Calculated properties

Task: estimate the HSE06 result for the (10-10) face of RbAgF2 [R-3m, No. 166] (film thickness 5.9 Å).
Answer: calculated band gap 3.0 eV

Q: What does PBEsol give for antimony incorporated on the calcium sublattice (site 1 of 2) in Ca2ZnTeO6 [R3, No. 146] (sublattice concentration 1/6)?
A: The unit-cell edge length a is 5.578 Å, the lattice parameter c is 13.78 Å, the average distance from the dopant site to its 6 nearest neighbors is 2.315 Å and the relative change in volume per atom is 3.603 %.

Task: estimate the r2SCAN result for Ta5Mo3 [I4mm, No. 107].
Answer: unit-cell edge length a 4.554 Å and lattice parameter c 13.12 Å

Task: estimate the optB88-vdW result for gallium incorporated on the silicon sublattice (next to 4 Hf, 2 Si and 3 Zr) in HfZrSi2 [Amm2, No. 38] (sublattice concentration 1/12).
Answer: density of states within about 0.4 eV of the Fermi energy 0.304 states/eV per atom

Q: What does optPBE-vdW give for a free-standing 2D crystal of CoTeBr [C2/m, No. 12] (1L nanosheet)?
A: The conduction band minimum below the vacuum level is 4.6 eV.

Task: estimate the MS-PBEl result for Au substituting for Si in Fe5Si3 [P63/mcm] (1 in 12) (remark: doubtful: it includes the strain energy of another functional's geometry).
Answer: energy of substitution 2.3 eV

Q: What does r2SCAN+SOC give for a neutral Zn vacancy (site 1 of 5) in TiAg3Zn12 [P4/mmm] (32-atom cell)?
A: The density of states within about 0.4 eV of the Fermi energy is 0.326 states/eV per atom.

Task: estimate the DD-RSH-CAM result for tellurium incorporated on the selenium sublattice in LiCuGa2Se4 [I-42m, No. 121] (12.5% Te-doped).
Answer: calculated largest energy gap near the Fermi level 1.596 eV and calculated highest occupied to lowest unoccupied eigenvalue gap 1.596 eV

Task: estimate the SCAN+rVV10 result for In substituting for Mg in chalcopyrite MgSiP2 [I-42d] (1 in 10).
Answer: calculated largest energy gap near the Fermi level 1.601 eV and calculated highest occupied to lowest unoccupied eigenvalue gap 0.000 eV
In the lab, undoped MgSiP2 (chalcopyrite, I-42d) shows a band gap of 2.34 eV (UV-vis-NIR transmittance).

Task: estimate the r2SCAN result for copper incorporated on the nickel sublattice in Y3Pt2Ni [P4/mmm, No. 123] (11.1% Cu-doped).
Answer: unit-cell edge length a 3.459 Å and lattice parameter c 10.31 Å

Task: estimate the HISS result for neutral silicon on the germanium site (site 2 of 2) in Ge2Si3C3 [Pm, No. 6] (32-atom simulation cell).
Answer: density of states within about 0.4 eV of the Fermi energy 0.123 states/eV per atom

Q: What does LDA give for a neutral As-on-Ga antisite (site 3 of 3) in Ga3Al4P2As5 [R3m] (56-atom cell, from the pure elements) (remark: doubtful: it includes the strain energy of another functional's geometry)?
A: The formation enthalpy is 2.0 eV.

Task: estimate the SOGGA result for chlorine incorporated on the selenium sublattice (site 1 of 3) in Hg2Zn6S5Se3 [R3m, No. 160] (sublattice concentration 1/9) (remark: doubtful: it includes the strain energy of another functional's geometry).
Answer: energy of substitution 0.9 eV

Task: estimate the HSEsol result for a neutral Ni vacancy in Ni2Cu5Al [Pbam] (32-atom cell).
Answer: density of states within about 0.4 eV of the Fermi energy 0.254 states/eV per atom

Task: estimate the PBEsol result for the (100) face of Rh2O3(II)-type Fe2O3 (film thickness 10.3 Å).
Answer: total magnetic moment per atom 0.7 μB/atom

Task: estimate the SevenNet-0 (machine-learned potential) result for ZrNiGe [P63mc, No. 186].
Answer: heat of formation -0.8 eV/atom

Task: estimate the HSE06 result for iridium incorporated on the tin sublattice in orthorhombic SnS [Pnma, No. 62] (sublattice concentration 1/16).
Answer: unit-cell edge length a 11.65 Å, unit-cell parameter b 4.005 Å, lattice parameter c 4.301 Å, average distance from the dopant site to its 3 nearest neighbors 2.384 Å and relative change in volume per atom -0.962 %

Q: What does r2SCAN give for the (11-20) face of YbZn2As2 [P-3m1, No. 164] (film thickness 6.2 Å)?
A: The surface energy γ is 0.8 J/m².

Q: What does rVV10 give for LaH2Cl [R-3m, No. 166]?
A: The electron band mass is 3.00 m_0.

Q: What does SevenNet-l3i5 (machine-learned potential) give for Mg2NiAl3 [P63/mmc]?
A: The stiffness matrix element C44 is 38.20 GPa and the VRH Poisson's ratio is 0.308.

Q: What does LDA give for a neutral tellurium vacancy (next to 3 Ta) in HfTaS2Te2 [P3m1, No. 156] (24-atom simulation cell)?
A: The density of states within about 0.4 eV of the Fermi energy is 0.396 states/eV per atom.

Q: What does optB88-vdW give for palladium incorporated on the platinum sublattice (next to 4 Mo and 8 W) in W3Mo3Pt2 [P4mm, No. 99] (sublattice concentration 1/8) (remark: doubtful: it includes the strain energy of another functional's geometry)?
A: The energy of substitution is 0.8 eV.

Q: What does PBEsol give for Sc4Rh2CoPd [R-3m, No. 166]?
A: The bulk modulus B_0 is 140 GPa.

Task: estimate the PET-OMAD-S (machine-learned potential) result for aluminum incorporated on the gallium sublattice in Au2Ga2Sn [P63/mmc, No. 194] (sublattice concentration 1/12).
Answer: energy of substitution -0.3 eV

Task: estimate the PBEsol result for the (001) face of Zn2ZrGe2 [Cmcm, No. 63] (film thickness 7.6 Å).
Answer: work function φ 4.5 eV

Q: What does HSE06 give for a neutral interstitial hydrogen atom in MgZr2Mo [P4/mmm, No. 123] (32-atom supercell, elemental reference states) (remark: doubtful: it includes the strain energy of another functional's geometry)?
A: The formation enthalpy is -0.6 eV.

Q: What does HSE06 give for Mn2Ga2AlIn [Amm2, No. 38]?
A: The density of states within about 0.4 eV of the Fermi energy is 0.348 states/eV per atom, the spin polarization around the Fermi energy is -22.59 % and the maximum local spin moment is 3.932 Bohr magnetons.

Task: estimate the MS1 result for a neutral Sr-on-Ta antisite in Ba3SrTa2O9 [P63/m] (30-atom cell).
Answer: total magnetization of the cell 3 Bohr magnetons and maximum local spin moment 0.807 Bohr magnetons

Task: estimate the PBEsol result for the (100) surface of Sr2Ag2Ga [C2/c] (15.0 Å film).
Answer: calculated band gap 0.0 eV

Task: estimate the WC result for a (110) thin film of Pd2InAl (approximately 9 Å thick).
Answer: density of states within about 0.2 eV of the Fermi energy 0.351 states/eV per atom

Q: What does MACE-MPA-0+D3(BJ) (machine-learned potential) give for the neutral aluminum self-interstitial in Al4As3Sb [P3m1, No. 156] (64-atom supercell, elemental reference states)?
A: The formation enthalpy is 1.7 eV.

Task: estimate the PET-OMat-S (machine-learned potential) result for a neutral iron vacancy (site 4 of 5) in Fe7Co [Pmmm, No. 47] (cobalt-rich, 32 atoms/cell).
Answer: formation enthalpy 2.2 eV